Computed values

| Formula | Space group | System | Functional | Remark | Result | lab value |
|---|---|---|---|---|---|---|
| NaCaBN2 | No. 119 | - | N12 | - | mean atomic volume 17.3 Å^3/atom | - |
| Ru3Ga | No. 225 | - | r²SCAN | - | formation energy per atom 0.05 eV atom⁻¹ | - |
| ordered CdSe0.5Te0.5 | No. 31 | - | HSE | - | calculated Eg^dir 1.280 eV | - |
| MgIn3Sc4Ni2 | No. 38 | - | r²SCAN | - | mass density 5.541 g/cc; average nearest-neighbor distance ⟨dNN⟩ 2.855 Å; lattice parameter along the a axis 4.468 Å; unit-cell parameter b 4.478 Å; unit-cell parameter c 19.95 Å; mean interatomic distance between magnesium and its 12 nearest neighbouring atoms 3.200 Å | - |
| RbPbSbBr4Cl2 | No. 5 | - | HSE | - | calculated energy band gap 3.49 eV | - |
| Y2AlSi2 | No. 71 | - | vdW-DF3-opt1 | - | calculated energy band gap 0.00 eV | - |
| CdHgZn5Te7 | No. 160 | - | r²SCAN | - | mean atomic volume 30.4 Å^3/atom | - |
| RbBiOTe | No. 160 | - | r²SCAN+rVV10 | doubtful | harmonic mean of the directional hole effective masses 0.273 mₑ | - |
| hafnium digermanide | No. 180 | - | r²SCAN | without LO-TO splitting | highest-frequency Γ mode without LO–TO splitting 221 cm-1 | - |
| W2Ir3Zn | No. 123 | - | LDA | - | formation energy per atom -0.34 eV atom⁻¹ | - |
| NaLiMgS2 | I-4m2 | - | TASK | - | calculated energy band gap 4.97 eV | - |
| NaLi2YP2 | P-3m1 | - | GGA-PBEsol | - | formation energy per atom -0.94 eV atom⁻¹ | - |
| MgIr3 | Imm2 | -0.75% biaxial strain in the (001) plane | HSE | - | density of states within about 0.2 eV of the Fermi energy 0.344 states/eV per atom; mean magnitude of the group velocity on the Fermi surface 7.317 10⁵ m/s; E_strain 2.861 meV atom⁻¹; mean in-plane stress (negative in compression) -4.286 GPa | - |
| MgScPdSn | No. 216 | - | HSE | - | mean atomic volume 19.4 Å^3/atom | - |
| Ga6As5N | P31m | - | SOGGA | - | bulk modulus 82 GPa | - |
| B1 lead sulfide | - | - | GW (G0W0 from r²SCAN) | - | calculated energy band gap 1.11 eV | band gap 0.41 eV (powder, diffuse reflectance) |
| CdSnS2 | C2/m | +1.2% biaxial strain in the (001) plane | GGA-PBEsol | - | mean atomic volume 22.0 Å^3/atom | - |
| PtCuZn | No. 107 | - | GGA-PBEsol | - | bulk modulus 183 GPa | - |
| V2Al3 | C2/m | -1% uniaxial strain along [001] | GGA-PBEsol | - | density of states within about 0.2 eV of the Fermi energy 0.397 states/eV per atom; E_strain 0.813 meV atom⁻¹; uniaxial stress (+ tensile, − compressive) -1.739 GPa | - |
| TiNbVBi | I4/mmm | +1% biaxial strain in the (100) plane | GGA-PBEsol | - | mean atomic volume 17.9 Å^3/atom | - |
| Pt3SSe5 | No. 146 | - | r²SCAN+D3(BJ) | - | mean atomic volume 20.7 Å^3/atom | - |
| Al2NP | No. 31 | - | GGA-PBEsol | without LO-TO splitting | highest-frequency Γ mode without LO–TO splitting 618 cm-1 | - |
| B20 cobalt monosilicide | No. 198 | uniaxially strained by -2.4% along [110] | PET-OMat-S (machine-learned potential) | - | mean atomic volume 10.7 Å^3/atom | - |
| Al3InAs4 | P-43m | at 6 GPa | GGA-PBEsol | - | frequency of the lowest Γ-point optical mode (negative values denote imaginary frequencies) 50.74 cm-1; mean electronic dielectric constant ε∞ 10.05; static refractive index n(0) averaged over directions 3.170; optical birefringence (extraordinary minus ordinary) 0.000 | - |